Calculated properties

formula  symmetry  system  lab value  theory  remark  result
orthorhombic Pt5AgZn6(010) slab  No. 65  6.0 Å film  -  HSE06  doubtful: it includes the strain energy of another functional's geometry  γ_surf 1.54 J m-2
tetragonal TiNiGe2  No. 129  -  -  MACE-MPA-0 (machine-learned potential)  -  c44 85.30 GPa; VRH Poisson's ratio 0.275; polycrystalline longitudinal elastic wave velocity vl 5.427 km s⁻¹; isotropic aggregate VS 3.022 km s⁻¹; elastic-constant Debye temperature TD 407.4 K
As2OS2  P1  sheet, 2 layers  -  r2SCAN+D3(BJ)  -  ionisation energy 5.78 eV
orthorhombic CuTa2O6  No. 44  -  -  HSEsol  -  hole eff. mass (directional harmonic avg.) 1.425 m_e; maximum local spin moment 0.744 μ_B
hexagonal LaPtBi(11-20) slab  No. 186  9.4 Å film  -  r2SCAN  -  average nearest-neighbour interatomic distance 2.815 Å; slab thickness d between the centres of the outermost atoms 8.116 Å; smallest interatomic separation 2.770 Å
Cd3HgZn4S8  Pm  Al substituting for Cd (site 3 of 3), 1 in 6  -  LDA  doubtful: it includes the strain energy of another functional's geometry  substitutional energy -0.63 eV
W4MoS7Se3  Cm  neutral W interstitial, 30-atom cell, from the pure elements  -  r2SCAN  doubtful: it includes the strain energy of another functional's geometry  E_f 4.36 eV
cubic CrAg3Se4  No. 215  -  -  PBEsol+DMFT  -  largest long-lived d-shell local moment in the paramagnetic state 1.630 μ_B; maximum instantaneous local moment of a d shell 2.450 μ_B
tetragonal Mg2Zn3S4Se(100) slab  No. 119  7.8 Å film  -  HSE06  -  theoretical minimum direct band gap 3.440 eV
monoclinic Pd3Au4Cu  No. 12  -  -  PBEsol  -  formation energy from the elements -0.09 eV atom⁻¹
monoclinic Mg4Se2I3Br  No. 8  -  -  HSE06+D3(BJ)  -  theoretical electronic band gap 3.42 eV
tetragonal CuInSn2(110) slab  No. 123  4.5 Å film  -  r2SCAN  -  average nearest-neighbour interatomic distance 2.809 Å; slab thickness d between the centres of the outermost atoms 2.428 Å; smallest interatomic separation 2.639 Å
orthorhombic TaV2Si6  No. 21  substitutional Nb on the Ta site (Nb_Ta), 1 in 4  -  HSE06  -  DOS within ~0.4 eV of EF 0.288 states/eV per atom
SnSi3C2Ge2  Pm  neutral Si vacancy (site 5 of 6), 32-atom cell  -  LDA  -  DOS within ~0.4 eV of EF 0.201 states/eV per atom
Fe6Co  I4/mmm  -  -  EAM (force field)  -  lowest zone-center optical phonon frequency (negative if imaginary) 123.9 cm^-1
monoclinic Ni2AlP  No. 14  -  -  HSE06  -  DOS within ~0.4 eV of EF 0.216 states/eV per atom
TiNb4Mo5  P4/mmm  (110) surface, 9.0 Å film  -  HSEsol  -  theoretical electronic band gap 0.00 eV
tetragonal TiRh2Ni  No. 123  neutral Ni vacancy (V_Ni), 32-atom cell  -  r2SCAN  -  average displacement of first-nearest-neighbor atoms away from the defect site -0.017 Å; largest host-atom relaxation distance 0.038 Å
tetragonal Sc6ZnGeN8  No. 111  neutral Zn antisite on the Sc site (Zn_Sc) (site 3 of 3), 32-atom cell  -  PBEsol  doubtful: the k-mesh, or the interpolation on it, may be too coarse  total spin moment per cell 0.333 μ_B; maximum local spin moment 0.026 μ_B
Bi2Se2Te  -  substitutional S on the Se site (S_Se) (3-fold site) in a sheet, 7.14% S  -  PBEsol  doubtful  ionisation energy 5.45 eV
trigonal CsTlTaCl6  No. 156  -  -  r2SCAN  doubtful: the cell and its end members may not have kept one structure  energy relative to the composition-weighted average of Cs2TaCl6 and Tl2TaCl6 in their P-3m1 forms 2.075 meV per atom
wurtzite HgSe  -  -  HgSe (F-43m): shear modulus 14.8 GPa (isotropic average of measured elastic constants)  r2SCAN  -  Hill shear modulus 13.28 GPa; Hill-averaged Young's modulus 36.58 GPa; c11 68.41 GPa; c12 44.23 GPa; c13 35.43 GPa; c33 80.11 GPa
InGaAlP3  P21  neutral P vacancy (next to 1 Al, 2 Ga and 1 In), 24-atom cell  -  r2SCAN  -  average displacement of first-nearest-neighbor atoms away from the defect site -0.089 Å; largest host-atom relaxation distance 0.669 Å
orthorhombic Sc4SnSe2S  No. 74  -  -  PBEsol  -  isotropic aggregate VS 3.071 km s⁻¹; elastic-constant Debye temperature TD 372.9 K